Task: estimate the GGA-PBE result for Co$_{6}$CdP$_{4}$ (#187).
Answer: cell length a 6.635 Å and c 3.359 Å

Task: estimate the GGA-PBEsol result for ordered Ge$_{0.5}$SiSn$_{0.5}$C (#156).
Answer: cell length a 3.484 Å, c 8.754 Å, density 4.900 g/cc and mean nearest-neighbor separation 1.991 Å

Q: What does GGA-PBE give for delta-MoN (#186) (+1% [0001] uniaxial strain)?
A: The cell length a is 5.721 Å, the c is 5.723 Å, the density is 9.004 g/cc, the mean nearest-neighbor separation is 2.152 Å, the shortest center-to-vertex distance in the Mo coordination polyhedron is 2.136 Å and the maximum distance from Mo to its first-shell neighbors is 2.235 Å.
When unstrained MoN (hexagonal) is measured, the density is 9.18 g/cm³ (theoretical (full) density). When unstrained MoN (hexagonal, N superlattice, P63mc) is measured, a = 5.725, c = 5.608 Å.

Q: What does GGA-PBEsol give for Nb$_{2}$CSi (#166)?
A: The cell length a is 3.143 Å, the c is 19.52 Å, the density is 6.737 g/cc and the mean nearest-neighbor separation is 2.313 Å.

Task: estimate the PBE+D3(BJ) result for NbWS2Te2 (P3m1) (+1% uniaxial strain along [1-100]).
Answer: cell length a 3.417 Å, c 12.87 Å, density 7.650 g/cc, mean nearest-neighbor separation 2.546 Å, shortest center-to-vertex distance in the Nb coordination polyhedron 2.441 Å and maximum distance from Nb to its first-shell neighbors 2.452 Å

Q: What does GGA-PBEsol give for SiSn (Cm) (-1% biaxial strain in the (001) plane)?
A: The cell length a is 13.86 Å, the unit cell dimension b is 4.173 Å, the c is 7.411 Å, the density is 4.618 g/cc, the mean nearest-neighbor separation is 2.498 Å and the shortest center-to-vertex distance in the Sn coordination polyhedron is 2.563 Å.

Q: What does r²SCAN give for Ba3Al2Si2 (Immm) (+0.5% biaxial strain in the (001) plane)?
A: The cell length a is 4.327 Å, the unit cell dimension b is 5.167 Å, the c is 19.89 Å, the density is 3.899 g/cc, the mean nearest-neighbor separation is 2.978 Å and the shortest center-to-vertex distance in the Al coordination polyhedron is 2.553 Å.
As measured, Ba3Al2Si2 (Immm) has a = 4.204, b = 5.081, c = 19.57 Å (diffraction, on the paper's own axes).

Task: estimate the r²SCAN result for La$_{2}$Y$_{2}$Si$_{3}$ (#187) (pressure: 1.5 GPa).
Answer: cell length a 4.739 Å, c 11.09 Å, density 4.157 g/cc and mean nearest-neighbor separation 2.765 Å

Q: What does GGA-PBE give for Rb$_{4}$Si$_{2}$GeCS$_{2}$ (#8) (+0.8% [100] uniaxial strain)?
A: The cell length a is 14.55 Å, the unit cell dimension b is 5.959 Å, the c is 7.408 Å, the density is 3.111 g/cc, the mean nearest-neighbor separation is 2.566 Å and the shortest center-to-vertex distance in the Si coordination polyhedron is 1.816 Å.

Task: estimate the r²SCAN result for AgCu$_{2}$Sb (#216).
Answer: cell length a 6.428 Å, density 8.921 g/cc, mean nearest-neighbor separation 2.783 Å, shortest center-to-vertex distance in the Ag coordination polyhedron 2.783 Å and maximum distance from Ag to its first-shell neighbors 2.783 Å

Task: estimate the GGA-PBE result for K$_{3}$Ca$_{3}$CoSb$_{4}$ (#186).
Answer: cell length a 10.53 Å and c 7.636 Å

Q: What does GGA-PBEsol give for AuCuSb (Pmm2) (-0.5% biaxial strain in the (001) plane)?
A: The cell length a is 4.031 Å, the unit cell dimension b is 4.189 Å, the c is 6.485 Å, the density is 11.59 g/cc, the mean nearest-neighbor separation is 2.673 Å and the shortest center-to-vertex distance in the Au coordination polyhedron is 2.624 Å.

Task: estimate the PBE+D3(BJ) result for LiICl$_{2}$ (#166) (pressure: 3 GPa).
Answer: cell length a 6.101 Å, c 9.568 Å, density 3.307 g/cc, mean nearest-neighbor separation 2.327 Å, shortest center-to-vertex distance in the Li coordination polyhedron 2.262 Å and maximum distance from Li to its first-shell neighbors 2.262 Å

Q: What does GGA-PBE give for KSbSe$_{2}$ (#13) (biaxially strained by -3% in the (100) plane)?
A: The cell length a is 6.724 Å, the unit cell dimension b is 6.431 Å, the c is 13.13 Å, the density is 3.972 g/cc, the mean nearest-neighbor separation is 2.757 Å and the shortest center-to-vertex distance in the Sb coordination polyhedron is 2.597 Å.

Q: What does GGA-PBE give for cubic SrF2 (Fm-3m)?
A: The cell length a is 5.864 Å, the density is 4.137 g/cc, the mean nearest-neighbor separation is 2.539 Å and the minimum pair distance r$_{min}$ around Sr sites is 2.539 Å.
As measured, it has a = 5.78 Å and a density of 4.24 g/cm³ (theoretical full density).

Q: What does GGA-PBE give for Cd$_{2}$HgTe$_{3}$ (#21) (biaxially strained by +2% in the (001) plane)?
A: The cell length a is 6.765 Å, the unit cell dimension b is 20.29 Å, the c is 6.457 Å, the density is 6.058 g/cc, the mean nearest-neighbor separation is 2.883 Å and the shortest center-to-vertex distance in the Te coordination polyhedron is 2.881 Å.

Q: What does GGA-PBEsol give for rhombohedral BiFeO$_{3}$ (#161) (biaxially strained by +1.2% in the (0001) plane)?
A: The cell length a is 5.610 Å, the c is 13.52 Å, the density is 8.457 g/cc, the mean nearest-neighbor separation is 2.018 Å, the shortest center-to-vertex distance in the Fe coordination polyhedron is 1.945 Å and the maximum distance from Fe to its first-shell neighbors is 2.123 Å.
When unstrained BiFeO3 (R3c) is measured, the density is 8.4 g/cm³. When unstrained BiFeO3 (rhombohedral perovskite, R3c) is measured, a = 5.581, c = 13.876 Å (powder, calcined at 800 C, multiphase sample, XRD Rietveld).

Q: What does GGA-PBE give for Ta$_{2}$O$_{5}$ (#65) (+1% [010] uniaxial strain)?
A: The cell length a is 3.850 Å, the unit cell dimension b is 13.28 Å, the c is 3.891 Å, the density is 7.378 g/cc, the mean nearest-neighbor separation is 1.951 Å and the shortest center-to-vertex distance in the O coordination polyhedron is 1.922 Å.
Measurements on unstrained Ta2O5 (β (orthorhombic)) find a density of 8.18 g/cm³ (296 K).

Task: estimate the GGA-PBE result for GeSi5N8 (R-3m) (+2.4% biaxial strain in the (0001) plane).
Answer: cell length a 5.695 Å, c 13.62 Å, density 4.236 g/cc, mean nearest-neighbor separation 1.855 Å, shortest center-to-vertex distance in the Ge coordination polyhedron 1.988 Å and maximum distance from Ge to its first-shell neighbors 1.988 Å

Task: estimate the r²SCAN result for W$_{2}$C (#162) (biaxially strained by -1.5% in the (0001) plane).
Answer: cell length a 5.155 Å, c 4.825 Å, density 17.03 g/cc, mean nearest-neighbor separation 2.090 Å, shortest center-to-vertex distance in the W coordination polyhedron 2.084 Å and maximum distance from W to its first-shell neighbors 2.111 Å
Measurements on unstrained W2C (P-31m) find a = 5.19, c = 4.724 Å (neutron powder diffraction). Measurements on unstrained W2C (hexagonal) find a density of 17.2 g/cm³ (theoretical density).

Q: What does GGA-PBE give for cubic SrHfO$_{3}$?
A: The cell length a is 4.139 Å, the density is 7.358 g/cc, the mean nearest-neighbor separation is 2.241 Å, the shortest center-to-vertex distance in the Hf coordination polyhedron is 2.069 Å and the maximum distance from Hf to its first-shell neighbors is 2.069 Å.
Measurements on it find a = 4.08 Å (E2_1 (perovskite type)). Measurements on SrHfO3 (orthorhombic perovskite, Pnma) find a density of 7.6 g/cm³.

Task: estimate the GGA-PBEsol result for CuO (Fm-3m) (at 12 GPa).
Answer: cell length a 4.105 Å, density 7.637 g/cc, mean nearest-neighbor separation 2.053 Å, shortest center-to-vertex distance in the O coordination polyhedron 2.053 Å, maximum distance from O to its first-shell neighbors 2.053 Å and ΔV/V$_{0}$ -4.952 %
In experiments on CuO (C2/c) at ambient pressure, the density is 6.4 g/cm³ (293 to 298 K).

Q: What does r²SCAN give for SnSb (#191)?
A: The cell length a is 3.248 Å, the c is 6.161 Å, the density is 7.092 g/cc, the mean nearest-neighbor separation is 3.080 Å and the minimum pair distance r$_{min}$ around Sn sites is 3.080 Å.
Experiment gives SnSb (B1, Fm-3m) a density of 6.94 g/cm³.

Task: estimate the GGA-PBE result for SrRuO$_{3}$ (#12) (biaxially strained by +1% in the (100) plane).
Answer: cell length a 9.688 Å, unit cell dimension b 5.668 Å, c 7.986 Å, density 5.959 g/cc, mean nearest-neighbor separation 2.145 Å and shortest center-to-vertex distance in the Ru coordination polyhedron 1.951 Å
Experiment gives unstrained SrRuO3 (orthorhombic perovskite, Pnma) a density of 6518 kg/m³.

Task: estimate the r²SCAN result for VBGe$_{2}$ (#156).
Answer: cell length a 3.633 Å, c 5.337 Å, density 5.636 g/cc and mean nearest-neighbor separation 2.197 Å

Q: What does GGA-PBEsol give for GeMoO$_{5}$ (#31) (+3% [010] uniaxial strain)?
A: The cell length a is 3.693 Å, the unit cell dimension b is 3.796 Å, the c is 12.47 Å, the density is 4.722 g/cc, the mean nearest-neighbor separation is 1.836 Å and the shortest center-to-vertex distance in the Ge coordination polyhedron is 1.868 Å.

Task: estimate the PBE+D3(BJ) result for NbW$_{2}$MoS$_{8}$ (#25) (biaxially strained by +1% in the (010) plane).
Answer: cell length a 3.224 Å, unit cell dimension b 11.94 Å, c 5.593 Å, density 6.268 g/cc, mean nearest-neighbor separation 2.416 Å and shortest center-to-vertex distance in the Mo coordination polyhedron 2.417 Å

Task: estimate the PBE+U result for Eu$_{6}$Pt$_{13}$Ga$_{4}$ (#229).
Answer: cell length a 9.748 Å

Q: What does GGA-PBE give for BaMgMnSn$_{2}$ (#129)?
A: The cell length a is 4.828 Å and the c is 23.90 Å.

Task: estimate the GGA-PBEsol result for CoAg$_{2}$Al$_{3}$ (#156) (ferromagnetic order).
Answer: cell length a 2.842 Å, c 12.88 Å, density 6.554 g/cc and mean nearest-neighbor separation 2.633 Å

Task: estimate the GGA-PBEsol result for ordered In$_{0.5}$Al$_{0.5}$N (#156) (-1.5% [0001] uniaxial strain).
Answer: cell length a 3.321 Å, c 5.367 Å, density 5.502 g/cc, mean nearest-neighbor separation 1.947 Å, shortest center-to-vertex distance in the N coordination polyhedron 1.856 Å and maximum distance from N to its first-shell neighbors 2.163 Å

Q: What does PBE+U give for EuCu$_{2}$P$_{4}$ (#70)?
A: The cell length a is 5.361 Å, the unit cell dimension b is 9.803 Å and the c is 19.51 Å.